Simulation summary

r2SCAN run on Pt3Cu4 (C2/m), (100) surface, 10.4 Å film finished: work function = 4.8 eV
LDA run on PdNa2H4 (I4/mmm), neutral Na vacancy, 28-atom supercell, referenced to the pure elements (remark: doubtful: it includes the strain energy of another functional's geometry) finished: formation energy = 4.0 eV
PBEsol run on 3R β-CuCNS (R3m) finished: calculated widest gap near the Fermi level = 2.095 eV, calculated gap between filled and empty levels = 2.095 eV; vs observed: band gap 3.6 eV (beta, hexagonal (rhombohedral), powder, UV-visible absorption)
HSE03 run on CaLa4Te5 (I4/mmm), neutral La-on-Ca antisite, 50-atom cell finished: density of states within about 0.4 eV of the Fermi level = 0.486 states/eV per atom
PBEsol run on NbTa3C2N2 (P3m1), neutral N vacancy (next to 4 Ta), 32-atom supercell, referenced to the pure elements finished: formation energy = 2.4 eV
PBEsol run on MgCs2Cl4(100) surface (I4/mmm), 10.1 Å thick finished: electron affinity = 1.4 eV
LDA run on ordered GaP0.875As0.125 (R3), neutral Ga vacancy (site 4 of 4), 32-atom supercell, referenced to the pure elements (remark: doubtful: it includes the strain energy of another functional's geometry) finished: formation energy = 2.9 eV
PBEsol run on LiCd2AlSe4 (I-4), Zn substituting for Al, 1 in 5 finished: calculated widest gap near the Fermi level = 1.563 eV, calculated gap between filled and empty levels = 0.000 eV
vdW-DF-C09 run on Co8Rh5Ir3 (P3m1), Fe-on-Co substitution (site 8 of 8), 12.5% Fe-doped finished: density of states within about 0.4 eV of the Fermi level = 1.254 states/eV per atom, spin polarisation near the Fermi level = -17.05 %, net spin moment of the cell = 15.14 μB, largest spin moment on one atom = 2.590 μB
optB88-vdW run on In2PtMg6 (P31m), Zn-on-Pt substitution, 1 out of 6 (remark: doubtful: it includes the strain energy of another functional's geometry) finished: substitution energy = 1.9 eV
r2SCAN run on RhPd4Ni4 (I4/mmm) finished: lowest optical phonon at the zone centre (negative if imaginary) = 94.69 cm⁻¹
PBEsol+DMFT run on PdNb3 (Cmmm) finished: largest lasting moment of a d shell in the paramagnet = 0.095 μB, largest instantaneous moment of a d shell = 1.750 μB, mass enhancement of the quasiparticles = 1.109
PBEsol run on Zn2PtZr (F-43m), Ag-on-Zn substitution (next to 4 Pt and 4 Zn), 1 out of 16 finished: substitution energy = 0.6 eV
HSE06+D3(BJ) run on ordered Cd0.5Hg0.5Te (P21/c), two-dimensional crystal, 3-layer finished: calculated smallest direct gap = 1.399 eV, hole mass (harmonic mean over directions) = 0.297 m_e
PBEsol run on Hf2Co2In, (100) film, about 7 Å thick (on the ordered crystal's own axes), with Ir for the outermost Co finished: work function = 4.0 eV
PET-OMat-S+D3(BJ) (machine-learned potential) run on V4MgS8 (F-43m) finished: volume = 17 Å³/atom